Computed values

Within GGA-PBE, GeHf$_{4}$SnN$_{8}$ [#6] is found to have a ρ of 7.730 g/cm3, a mean nearest-neighbour (NN) spacing of 2.012 Å, a unit-cell edge length a of 8.144 Å, a b of 3.479 Å, a lattice parameter c of 8.633 Å and a lattice angle β of the conventional cell of 116.7 °. lanthanum manganese iron silicide (La$_{2}$MnFeSi$_{2}$) [#115] was studied in GGA-PBEsol, where its ρ equals 6.332 g/cm3, its mean nearest-neighbour (NN) spacing equals 2.572 Å, its average nearest-neighbor distance around Fe (CN = 4) equals 2.343 Å and its average nearest-neighbor distance around Mn (CN = 4) equals 2.343 Å. In4Ga2P3As3 [Cm] was studied in GGA-PBEsol, where its ρ equals 5.104 g/cm3, its mean nearest-neighbour (NN) spacing equals 2.478 Å, its unit-cell edge length a equals 13.63 Å, its b equals 4.125 Å, its lattice parameter c equals 11.72 Å and its lattice angle β of the conventional cell equals 115.1 °. Pb$_{2}$Si$_{2}$GeC$_{3}$ [#42] was studied in GGA-PBEsol, where its ρ equals 7.261 g/cm3, its mean nearest-neighbour (NN) spacing equals 2.060 Å, its unit-cell edge length a equals 6.525 Å, its b equals 7.383 Å, its lattice parameter c equals 11.00 Å and its average nearest-neighbor distance around Ge (CN = 4) equals 2.523 Å. GeSi$_{7}$ [#6] was studied in GGA-PBE, where its ρ equals 2.675 g/cm3, its mean nearest-neighbour (NN) spacing equals 2.376 Å, its unit-cell edge length a equals 7.789 Å, its b equals 3.895 Å, its lattice parameter c equals 11.68 Å and its lattice angle β of the conventional cell equals 109.5 °. Within GGA-PBE, Si$_{5}$GeN$_{8}$ [#166] is found to have a ρ of 4.418 g/cm3, a mean nearest-neighbour (NN) spacing of 1.828 Å, a unit-cell edge length a of 5.561 Å, a lattice parameter c of 13.69 Å, an average nearest-neighbor distance around Ge (CN = 4) of 1.965 Å and an average nearest-neighbor distance around Si (CN = 4) of 1.856 Å. Ge$_{3}$Sn$_{2}$SiN$_{8}$ [#5] was studied in GGA-PBE, where its ρ equals 5.673 g/cm3, its mean nearest-neighbour (NN) spacing equals 1.852 Å, its unit-cell edge length a equals 9.989 Å, its b equals 6.955 Å, its lattice parameter c equals 7.056 Å and its lattice angle β of the conventional cell equals 134.7 °. AlGa$_{3}$In$_{2}$AsP$_{5}$ [#8] was studied in GGA-PBEsol, where its ρ equals 4.339 g/cm3, its mean nearest-neighbour (NN) spacing equals 2.398 Å, its unit-cell edge length a equals 14.76 Å, its b equals 3.953 Å, its lattice parameter c equals 9.487 Å and its lattice angle β of the conventional cell equals 105.8 °. GaIn$_{4}$P$_{2}$As$_{3}$ [#44] was studied in GGA-PBEsol, where its ρ equals 5.237 g/cm3, its mean nearest-neighbour (NN) spacing equals 2.504 Å, its unit-cell edge length a equals 4.185 Å, its b equals 20.91 Å, its lattice parameter c equals 5.911 Å and its average nearest-neighbor distance around Ga (CN = 4) equals 2.433 Å. Zr$_{2}$CN [#123] was studied in GGA-PBEsol, where its ρ equals 7.066 g/cm3, its mean nearest-neighbour (NN) spacing equals 2.304 Å, its average nearest-neighbor distance around N (CN = 6) equals 2.305 Å and its average nearest-neighbor distance around C (CN = 6) equals 2.305 Å. Ca2SnO4 [Pbam] was studied in GGA-PBE, where its ρ equals 4.623 g/cm3, its mean nearest-neighbour (NN) spacing equals 2.183 Å, its unit-cell edge length a equals 5.803 Å, its b equals 9.837 Å, its lattice parameter c equals 3.308 Å and its average nearest-neighbor distance around Sn (CN = 6) equals 2.136 Å. Measurements on it find a = 5.75, b = 9.699, c = 3.266 Å (orthorhombic Pb2PtO4-type, powder XRD, on the paper's own axes). Within GGA-PBEsol, Y₂ScInF₁₂ (yttrium scandium indium fluoride) [I-42m] is found to have a ρ of 3.136 g/cm3, a mean nearest-neighbour (NN) spacing of 2.069 Å, a unit-cell edge length a of 5.971 Å, a lattice parameter c of 16.80 Å, an average nearest-neighbor distance around Sc (CN = 6) of 2.047 Å and an average nearest-neighbor distance around In (CN = 6) of 2.116 Å. SnSi$_{4}$GeC$_{4}$ [#8] was studied in GGA-PBE, where its ρ equals 4.394 g/cm3, its mean nearest-neighbour (NN) spacing equals 1.974 Å, its unit-cell edge length a equals 11.22 Å, its b equals 3.273 Å, its lattice parameter c equals 8.225 Å and its lattice angle β of the conventional cell equals 118.4 °. scandium aluminum indium nitride (Sc$_{3}$AlInN$_{5}$) [#8] was studied in r²SCAN, where its ρ equals 5.181 g/cm3, its mean nearest-neighbour (NN) spacing equals 2.168 Å, its unit-cell edge length a equals 10.39 Å, its b equals 3.164 Å, its lattice parameter c equals 7.749 Å and its lattice angle β of the conventional cell equals 119.3 °. Within PBE+D3(BJ), Se$_{2}$S [#5] is found to have a ρ of 4.470 g/cm3, a mean nearest-neighbour (NN) spacing of 2.274 Å, an average nearest-neighbor distance around Se (CN = 2) of 2.355 Å and an average nearest-neighbor distance around S (CN = 2) of 2.274 Å. FeRuPbSrO$_{6}$ [#216] was studied in GGA-PBE, where its ρ equals 7.274 g/cm3, its mean nearest-neighbour (NN) spacing equals 2.136 Å, its unit-cell edge length a equals 7.938 Å, its average nearest-neighbor distance around Sr (CN = 12) equals 2.807 Å and its average nearest-neighbor distance around Pb (CN = 12) equals 2.807 Å. Within GGA-PBEsol, InAl$_{3}$B$_{2}$N$_{6}$ [#1] is found to have a ρ of 4.465 g/cm3, a mean nearest-neighbour (NN) spacing of 1.712 Å, a unit-cell edge length a of 4.761 Å, a b of 5.201 Å, a lattice parameter c of 5.216 Å and an average nearest-neighbor distance around In (CN = 4) of 2.136 Å. zinc cadmium mercury telluride (Zn$_{2}$CdHg$_{3}$Te$_{6}$) [#8] was studied in r²SCAN, where its ρ equals 6.751 g/cm3, its mean nearest-neighbour (NN) spacing equals 2.731 Å, its unit-cell edge length a equals 7.829 Å, its b equals 13.56 Å, its lattice parameter c equals 7.460 Å and its lattice angle β of the conventional cell equals 90.02 °. Within GGA-PBEsol, Fe$_{3}$Co$_{3}$NiPd$_{2}$ intermetallic [#157] is found to have a ρ of 9.636 g/cm3, a mean nearest-neighbour (NN) spacing of 2.490 Å, a unit-cell edge length a of 4.435 Å, a lattice parameter c of 6.229 Å, an average nearest-neighbor distance around Pd (CN = 12) of 2.579 Å and an average nearest-neighbor distance around Ni (CN = 12) of 2.568 Å. CdAsTe3 [C2/m] was studied in PBE+D3(BJ), where its ρ equals 6.121 g/cm3, its mean nearest-neighbour (NN) spacing equals 2.652 Å, its unit-cell edge length a equals 7.029 Å, its b equals 12.23 Å, its lattice parameter c equals 7.552 Å and its lattice angle β of the conventional cell equals 107.6 °. Within GGA-PBE, Ir$_{2}$RhCo$_{9}$ intermetallic [#189] is found to have a ρ of 11.70 g/cm3, a mean nearest-neighbour (NN) spacing of 2.501 Å, a unit-cell edge length a of 4.515 Å, a lattice parameter c of 8.183 Å, an average nearest-neighbor distance around Ir (CN = 12) of 2.610 Å and an average nearest-neighbor distance around Rh (CN = 12) of 2.611 Å. SnC$_{3}$Si$_{8}$ [#8] was studied in GGA-PBEsol, where its ρ equals 3.389 g/cm3, its mean nearest-neighbour (NN) spacing equals 1.939 Å, its unit-cell edge length a equals 6.090 Å, its b equals 10.51 Å, its lattice parameter c equals 6.138 Å and its lattice angle β of the conventional cell equals 108.9 °. Within GGA-PBEsol, Sn$_{2}$AsP [#123] is found to have a ρ of 6.430 g/cm3, a mean nearest-neighbour (NN) spacing of 2.809 Å, an average nearest-neighbor distance around P (CN = 6) of 2.809 Å and an average nearest-neighbor distance around As (CN = 6) of 2.809 Å. calcium chromium sulfide (CaCr$_{2}$S$_{4}$) [#227] was studied in GGA-PBE, where its ρ equals 3.080 g/cm3, its mean nearest-neighbour (NN) spacing equals 2.477 Å, its unit-cell edge length a equals 10.55 Å and its average nearest-neighbor distance around Ca (CN = 4) equals 2.641 Å. InSbGaAl$_{2}$As$_{5}$ [#8] was studied in GGA-PBEsol, where its ρ equals 4.862 g/cm3, its mean nearest-neighbour (NN) spacing equals 2.499 Å, its unit-cell edge length a equals 14.23 Å, its b equals 4.112 Å, its lattice parameter c equals 9.523 Å and its lattice angle β of the conventional cell equals 115.7 °. cobalt iron phosphide (Co$_{3}$Fe$_{3}$P$_{4}$) [#25] was studied in GGA-PBE, where its ρ equals 6.631 g/cm3, its mean nearest-neighbour (NN) spacing equals 2.205 Å, its unit-cell edge length a equals 3.151 Å, its b equals 6.255 Å, its lattice parameter c equals 5.950 Å and its average nearest-neighbor distance around Fe (CN = 4) equals 2.234 Å. Ti$_{2}$ZrHfSr$_{4}$O$_{12}$ [#139] was studied in GGA-PBE, where its ρ equals 5.658 g/cm3, its mean nearest-neighbour (NN) spacing equals 2.165 Å, its unit-cell edge length a equals 8.085 Å, its lattice parameter c equals 8.154 Å, its average nearest-neighbor distance around Hf (CN = 6) equals 2.065 Å and its average nearest-neighbor distance around Zr (CN = 6) equals 2.066 Å. Zn$_{2}$Cd$_{2}$Te$_{3}$Se [#160] was studied in GGA-PBEsol, where its ρ equals 5.746 g/cm3, its mean nearest-neighbour (NN) spacing equals 2.607 Å, its unit-cell edge length a equals 4.370 Å, its lattice parameter c equals 42.84 Å, its average nearest-neighbor distance around Se (CN = 4) equals 2.607 Å and its average nearest-neighbor distance around Te (CN = 4) equals 2.702 Å. chromium molybdenum oxide (CrMoO$_{6}$) [#26] was studied in GGA-PBEsol, where its ρ equals 3.286 g/cm3, its mean nearest-neighbour (NN) spacing equals 1.665 Å, its unit-cell edge length a equals 6.281 Å, its b equals 4.860 Å, its lattice parameter c equals 8.077 Å and its average nearest-neighbor distance around Cr (CN = 6) equals 2.200 Å. MoW2O9 [Cmmm] was studied in GGA-PBE, where its ρ equals 5.508 g/cm3, its mean nearest-neighbour (NN) spacing equals 1.912 Å, its unit-cell edge length a equals 7.444 Å, its b equals 12.87 Å, its lattice parameter c equals 3.823 Å and its average nearest-neighbor distance around W (CN = 6) equals 1.914 Å. perovskite barium stannate was studied in GGA-PBE, where its ρ equals 6.940 g/cm3, its mean nearest-neighbour (NN) spacing equals 2.260 Å, its unit-cell edge length a equals 4.175 Å and its average nearest-neighbor distance around Ba (CN = 5) equals 2.952 Å. In experiments on BaSnO3 (Pm-3m), the density is 7.24 g/cm³ and a = 4.116 Å (cubic perovskite). Within GGA-PBE, magnesium tin lead oxide (Mg$_{4}$SnPbO$_{8}$) [#216] is found to have a ρ of 5.458 g/cm3, a mean nearest-neighbour (NN) spacing of 2.057 Å, a unit-cell edge length a of 8.753 Å, an average nearest-neighbor distance around Pb (CN = 4) of 2.089 Å and an average nearest-neighbor distance around Sn (CN = 4) of 2.008 Å.